Computed values

Within GW (G0W0@r²SCAN), Cu2InGaS4 (I-4) is found to have a calculated least direct gap of 1.61 eV, a calculated band gap with spin-orbit coupling of 1.60 eV and a calculated least direct gap with spin-orbit coupling of 1.60 eV.
Cu2In2SeS3 (C2) was studied in GW (G0W0@HSE06), where its calculated least direct gap equals 1.35 eV, its calculated band gap with spin-orbit coupling equals 1.35 eV and its calculated least direct gap with spin-orbit coupling equals 1.35 eV. Measurements on CuInSe0.5S1.5 (alloy, I-42d) find a band gap of 1.33 eV (film, 295 K, optical transmission).
Within HSE06 hybrid DFT, RbCeCr2O8 (C2/m) is found to have a calculated least direct gap of 1.80 eV.
Ag3SbSe2S2 (C2) was studied in GW (G0W0@r²SCAN), where its calculated least direct gap equals 1.14 eV, its calculated band gap with spin-orbit coupling equals 1.14 eV and its calculated least direct gap with spin-orbit coupling equals 1.14 eV.
pyrochlore Y2Ti2O7 (Fd-3m) (on the r2SCAN structure) was studied in evGW0, where its calculated least direct gap equals 5.08 eV.
Within HSE06 hybrid DFT, NaFeAs (P4/nmm) is found to have a calculated least direct gap of 1.44 eV.
CuFe2F8·2H2O (C2/c) was studied in HSE06 hybrid DFT, where its calculated least direct gap equals 4.85 eV.
Within HSE06 hybrid DFT, Rb8I3Br4 (C2/m) is found to have a calculated least direct gap of 0.74 eV and a calculated band gap with spin-orbit coupling of 0.49 eV.
Within r²SCAN+rVV10, YTa6Cl18 (R-3) is found to have a calculated least direct gap of 0.31 eV and a calculated band gap with spin-orbit coupling of 0.27 eV.
LuN (Fm-3m) (on the r2SCAN structure) was studied in G0W0@r²SCAN, where its calculated least direct gap equals 1.61 eV. When it is measured, the smallest direct gap is 1.55 eV (optical absorption edge).
delafossite CuFeO2 (R-3m) was studied in HSEsol, where its calculated least direct gap equals 1.79 eV.
Tl2NiI2Cl2 (Fmmm) was studied in HSE06 hybrid DFT, where its calculated least direct gap equals 1.67 eV and its calculated band gap with spin-orbit coupling equals 1.51 eV.
Within GW (G0W0@HSE06), V2MoO8 (C2/m) is found to have a calculated least direct gap of 1.66 eV, a quasiparticle weight at valence top of 0.71, a quasiparticle weight at conduction bottom of 0.78, a calculated band gap with spin-orbit coupling of 0.73 eV and a calculated least direct gap with spin-orbit coupling of 1.65 eV.
Cs2AgSbCl6 double perovskite (Fm-3m) (on the r2SCAN+rVV10 structure) was studied in G0W0@r²SCAN, where its calculated least direct gap equals 3.98 eV.
RbCuZrS3 (Cmcm) (on the r2SCAN structure) was studied in G0W0@r²SCAN, plus r²SCAN's shift by spin-orbit coupling, where its calculated least direct gap equals 1.72 eV. As measured, it has a band gap of 1.44 eV (diffuse reflectance).
Within GW (G0W0@r²SCAN), Ag2ZnSnTeS3 (Cm) is found to have a calculated least direct gap of 1.07 eV, a calculated band gap with spin-orbit coupling of 1.07 eV and a calculated least direct gap with spin-orbit coupling of 1.07 eV.
Within GW (G0W0@HSE06), Cu2CdSnSe3S (Cm) is found to have a calculated least direct gap of 0.97 eV.
Within GW (G0W0@HSE06), NiGe3P4 (I-42m) is found to have a calculated least direct gap of 0.50 eV.
K2CrNpSe4 (P2/m) was studied in HSE06 hybrid DFT, where its calculated least direct gap equals 0.45 eV.
SrCrO4 (P21/c) (on the r2SCAN structure) was studied in evGW0, where its calculated least direct gap equals 5.59 eV.
Within GW (G0W0@r²SCAN), CuZn2InSe4 (I-42m) is found to have a calculated least direct gap of 1.50 eV, a calculated band gap with spin-orbit coupling of 1.44 eV and a calculated least direct gap with spin-orbit coupling of 1.44 eV.
chalcopyrite CuAlSe2 (on the r2SCAN structure) was studied in G0W0@HSE06, where its calculated least direct gap equals 2.77 eV. Experiment gives it a band gap of 2.67 eV (chalcopyrite, 298 K).
Hf2NiRuSb2 (I-42d) was studied in GW (G0W0@r²SCAN), where its calculated least direct gap equals 1.03 eV, its calculated band gap with spin-orbit coupling equals 0.74 eV and its calculated least direct gap with spin-orbit coupling equals 1.03 eV.
Within HSE06 hybrid DFT, Ba3AlO4 (Pnma) is found to have a calculated least direct gap of 1.37 eV.
Within GW (G0W0@HSE06), Ag2SnSe2S (Cmc21) is found to have a calculated least direct gap of 1.27 eV, a calculated band gap with spin-orbit coupling of 1.22 eV and a calculated least direct gap with spin-orbit coupling of 1.25 eV.
Within GW (G0W0@r²SCAN), alpha-VO(SO4) is found to have a calculated least direct gap of 3.77 eV and a distance between the two spins' conduction bottoms of 0.54 eV.
Within GW (G0W0@HSE06), NiZr2S4 (Cm) is found to have a calculated least direct gap of 0.62 eV, a calculated band gap with spin-orbit coupling of 0.62 eV and a calculated least direct gap with spin-orbit coupling of 0.62 eV.
Within GW (G0W0@HSE06), Ag2HgSnSe3S (Cm) is found to have a calculated least direct gap of 0.92 eV, a calculated band gap with spin-orbit coupling of 0.89 eV and a calculated least direct gap with spin-orbit coupling of 0.91 eV.
Within GW (G0W0@HSE06), K2PtAs2 (Cmcm) is found to have a calculated least direct gap of 1.16 eV, a calculated band gap with spin-orbit coupling of 1.17 eV and a calculated least direct gap with spin-orbit coupling of 1.19 eV.
BaAg6Se4 (I4/mmm) was studied in GW (G0W0@HSE06), where its calculated least direct gap equals 0.39 eV.
chalcostibite CuSbS2 was studied in GW (G0W0@r²SCAN), where its calculated least direct gap equals 1.61 eV, its calculated band gap with spin-orbit coupling equals 1.57 eV and its calculated least direct gap with spin-orbit coupling equals 1.58 eV. In experiments on CuSbS2 (Pnma), the smallest direct gap is 1.41 eV (orthorhombic chalcostibite, powder, UV-VIS-NIR diffuse reflectance) and the optical gap is 1.5 eV (surface oxidised to antimony oxide, optical measurements).
Within GW (G0W0@r²SCAN), TlAgSe (Pnma) is found to have a calculated least direct gap of 1.31 eV, a quasiparticle weight at valence top of 0.75, a quasiparticle weight at conduction bottom of 0.79, a calculated band gap with spin-orbit coupling of 1.11 eV and a calculated least direct gap with spin-orbit coupling of 1.19 eV.